Simulation summary

crystal & space group & system & functional & remark & result & observed \\
\hline
tantalum niobium carbide Ta$_2$NbC$_3$ & P$\bar{6}$2c & - & PET-OMat-S (machine-learned potential) & without LO-TO splitting & ω$_{max}$(Γ) 747 1/cm & - \\
sodium gadolinium oxide NaGdO$_2$ & I4$_1$/amd & (001)-plane biaxial strain: +1% & LDA+U & - & maximum atom-resolved spin moment 6.861 Bohr magnetons & - \\
barium ruthenium tantalum oxide Ba$_2$RuTaO$_6$ & P4/mmm & (001) biaxial strain, ε$_∥$ = +3.6%, ε$_⊥$ = 0 & GGA-PBEsol & - & density of electronic states g(E) within roughly 0.2 eV on either side of the Fermi level 0.304 states/eV per atom; spin polarization near E$_F$ -39.56 %; maximum atom-resolved spin moment 0.946 Bohr magnetons; E$_{strained}$ − E$_{unstrained}$ 41.94 meV atom⁻¹; mean in-plane stress σ$_∥$ (positive = tensile) 13.14 GPa & - \\
hexagonal close-packed cadmium & - & - & r²SCAN & - & V/N 22 Å3/atom & volume 21.59 Å³/atom (diffraction) \\